DFT results

We ran PBE0 on MgAl2O4 spinel and found that its C33 is 284 GPa, its C44 is 154 GPa and its C66 is 154 GPa. When it is measured, the C44 is 153 GPa (spinel, single crystal).

We ran PBE+D3 on cubic CdF2 and found that its C33 is 170 GPa, its C44 is 18.6 GPa and its C66 is 18.6 GPa. When it is measured, the C44 is 21.7 GPa (fluorite, single crystal, 300 K, ultrasonic).

We ran SCAN on diamond-cubic Ge (space group Fd-3m) and found that its C33 is 125 GPa, its C44 is 66.8 GPa and its C66 is 66.8 GPa. As measured, it has a C44 of 67.1 GPa (single crystal, 298 K).

When BaMgF4 (space group Cmc21) is calculated with PBE0, the C33 is 99.5 GPa, the C44 is 22.1 GPa and the C66 is 31.0 GPa.

When scheelite-type PbMoO4 is calculated with LAK, the C33 is 97.2 GPa, the C44 is 27.3 GPa and the C66 is 37.6 GPa. In the lab, it shows a C33 of 92 GPa (ultrasound velocities), a C44 of 26.7 GPa (wulfenite, 298 K) and a C66 of 33.7 GPa (single crystal).

We ran DFT (PBE) on TiP-type MoC and found that its C33 is 475 GPa, its C44 is 165 GPa and its C66 is 177 GPa.

When AlSb (space group F-43m) is calculated with HSE06 hybrid DFT, the C33 is 87.1 GPa, the C44 is 41.8 GPa and the C66 is 41.8 GPa. Measurements on it find a C44 of 41.55 GPa (sphalerite, 300 K, ultrasonic wave propagation).

When Cr2GaC (space group P63/mmc) is calculated with DFT-LDA, the C33 is 393 GPa, the C44 is 156 GPa and the C66 is 138 GPa.